When the titanium zinc carbide Ti₃ZnC [Pm3̄m] is calculated with r2SCAN (remark: without LO-TO splitting), the highest-frequency Γ mode without LO–TO splitting is 710 cm-1. When the hafnium palladium oxide HfPd₂O₆ [P3̄1m] is calculated with r2SCAN+rVV10, the hole effective mass mh* harmonically averaged over directions is 1.355 m0. We ran r2SCAN on Ruddlesden-Popper Ba₂SnO₄ [I4/mmm] (+1.5% uniaxial strain along [100]) (remark: without LO-TO splitting) and found that its highest-frequency Γ mode without LO–TO splitting is 620 cm-1. When Sr₂Y₂LiAgSe₆ [Amm2] is calculated with r2SCAN, the mean atomic volume is 25 Å³ per atom. When RbAlO2 [I-42d] is calculated with LDA, the theoretical lowest direct band-gap energy E_dir is 4.159 eV. We ran DD-RSH-CAM on MnTiF6 [Fm-3m] (+2% uniaxial strain along [111]) and found that its theoretical Eg is 8.4 eV. When CsCl-type CoSi [Pm3̄m] is calculated with LDA, the formation energy is -0.5 eV per atom. As measured, CoSi (FeSi type, P213) has a formation enthalpy of -0.52 eV/atom. When Cd₃S₂Se [C2/c] is calculated with r2SCAN, the density ρ is 6.279 g cm⁻³, the nearest-neighbor distance averaged over all atoms is 2.719 angstrom, the a is 6.777 angstrom, the cell length b is 11.74 angstrom, the unit-cell edge length c is 6.771 angstrom and the β angle of the conventional unit cell is 109.4 °. We ran TPSS on rock-salt ZnSe and found that its mean atomic volume is 19 Å³ per atom. In experiments on ZnSe (F-43m), the volume is 22.55 Å³/atom (diffraction). We ran r2SCAN on the vanadium germanide V₇Ge [Pm3̄] and found that its DOS near EF (about ±0.2 eV) is 0.873 states/eV per atom. When Cd2Si2AsP3 [C2] is calculated with PBEsol, the me* is 0.34 m0. We ran rSCAN on hexagonal TiB₂ (+2.4% biaxial strain in the (10-10) plane, other dimensions held) and found that its DOS near EF (about ±0.2 eV) is 0.141 states/eV per atom, its energy difference ΔE with respect to the unstrained lattice is 20.29 meV per atom and its mean in-plane normal stress in the tension-positive convention is 15.19 GPa. We ran HISS on ordered VMo₀.₇₅W₀.₂₅ [Fmmm] and found that its theoretical Eg is 0.0 eV. When the tin hafnium oxide SnHf₄O₉ [C2] is calculated with AK13, the hole effective mass mh* harmonically averaged over directions is 3.091 m0. When Zr₄Pt₂CN [P3̄m1] is calculated with PBEsol, the lowest zone-center optical phonon frequency (negative if imaginary) is 64.17 cm-1. We ran r2SCAN on Zr₆HfAl intermetallic [P6̄m2] and found that its mean atomic volume is 22 Å³ per atom. When Sn2HgO2Cl2 [C2/m] is calculated with rVV10, the hole effective mass mh* harmonically averaged over directions is 1.121 m0. When ordered Al₀.₈Ga₀.₂P₀.₈As₀.₂ [Imm2] is calculated with AK13, the hole effective mass mh* harmonically averaged over directions is 0.411 m0. When the strontium magnesium telluride SrMgTe₂ [R3̄m] is calculated with PBEsol, the K0 is 42 GPa. We ran r2SCAN on the hafnium arsenide HfAs [R3m] and found that its ρ0λ along c is 89.62 10⁻¹⁶ Ω m². We ran HSE06 on FeTaO4 [I-4m2] (-2.4% biaxial strain in the (001) plane) and found that its mean atomic volume is 12 Å³ per atom. When tetradymite-type Sb₂SeTe₂ (+6.75% shear strain between [1-100] and [0001]) is calculated with optPBE-vdW, the energy difference ΔE with respect to the unstrained lattice is 4.459 meV per atom and the τ is 0.483 GPa. When the scandium telluride Sc₂Te₃ [P2₁/m] is calculated with PBEsol, the formation energy is -1.2 eV per atom. When the lithium aluminum selenide LiAlSe₂ [P4̄m2] is calculated with r2SCAN+rVV10 (remark: without LO-TO splitting), the highest-frequency Γ mode without LO–TO splitting is 464 cm-1. We ran optB88-vdW on PtS₂Cl₆ [P1̄] (at 8 GPa) and found that its lowest zone-center optical phonon frequency (negative if imaginary) is 73.15 cm-1. When ordered Sn₀.₂Ge₀.₈ [R3m] (at 6 GPa) is calculated with SOGGA, the mean atomic volume is 23 Å³ per atom. We ran SOGGA on CdSiN₂ [I4̄2d] (+2.4% biaxial strain in the (001) plane) (remark: without LO-TO splitting) and found that its highest-frequency Γ mode without LO–TO splitting is 889 cm-1. We ran r2SCAN on ordered LiBa₀.₅Sr₀.₅P [P3̄m1] and found that its formation energy is -1.1 eV per atom. We ran r2SCAN on Fe₂CoPtNi₂ intermetallic [P4mm] (-2.4% biaxial strain in the (110) plane, other dimensions held) and found that its total magnetic moment per atom is 1.6 μ_B/atom. When the titanium manganese boride Ti₂MnB₆ [R3̄m] is calculated with PBEsol, the lowest zone-center optical phonon frequency (negative if imaginary) is 201.4 cm-1. When GeO₂ [Pna2₁] (+1% uniaxial strain along [100], other dimensions held) is calculated with LDA, the theoretical Eg is 3.9 eV. Experiment gives unstrained GeO2 (rutile, P42/mnm) a band gap of 4.68 eV. We ran PET-MAD-S 1.6 (machine-learned potential) on Ga₅C₃N [P6₃mc] and found that its K0 is 150 GPa.